| Crystal | Space group | observed | Functional | Volume [Å³ per atom] |
|---|---|---|---|---|
| CoAgF5 | P-1, #2 | CoAgF5 (C2/c): volume = 13.41 Å³/atom (293 K, diffraction) | r²SCAN+U | 14 |